{"formula": "Au₂VNb", "sg": "P4/mmm", "case": "(110) plane strained biaxially by +0.75%", "xc": "PBEsol", "volume [Å³/atom]": 16}
{"formula": "Au₃Ag₂Ca", "sg": "R3m", "xc": "PBEsol", "volume [Å³/atom]": 19}
{"formula": "Hf2InN2", "sg": "P2/m", "xc": "SCAN+rVV10", "volume [Å³/atom]": 16}
{"formula": "CsPSSe₂", "sg": "Immm", "case": "-0.8% strain applied along the [100] axis", "xc": "MS1", "volume [Å³/atom]": 37}
{"formula": "L12 Ni3Sn", "sg": "Pm-3m", "xc": "TPSS", "volume [Å³/atom]": 13, "experiment": "volume 13.03 Å³/atom (diffraction)"}
{"formula": "Rh₆AlHf₂Sc₃", "sg": "Immm", "case": "(010) plane strained biaxially by -1.2%", "xc": "HSE06", "volume [Å³/atom]": 16}
{"formula": "SnNi₄Y", "sg": "Cmmm", "xc": "HSEsol", "volume [Å³/atom]": 15}
{"formula": "InCu₂Mg₃", "sg": "P4/mmm", "case": "(001) plane strained biaxially by +0.75%", "xc": "MS0", "volume [Å³/atom]": 18}
{"formula": "Hf2ZrGa3Al6", "sg": "Fmmm", "case": "+0.8% biaxial strain in the (001) plane", "xc": "PET-MAD-S 1.6 (machine-learned potential)", "volume [Å³/atom]": 17}
{"formula": "Ba4As", "sg": "Pm-3m", "xc": "HSE06", "volume [Å³/atom]": 57}
{"formula": "Sn₂CaSe₂S", "sg": "Amm2", "xc": "rev-vdW-DF2", "volume [Å³/atom]": 27}
{"formula": "AgTi", "sg": "Pmma", "case": "(010) plane strained biaxially by -1.2%", "xc": "HSE06", "volume [Å³/atom]": 17, "experiment": "unstrained AgTi (P4/mmm): volume 17.17 Å³/atom (diffraction)"}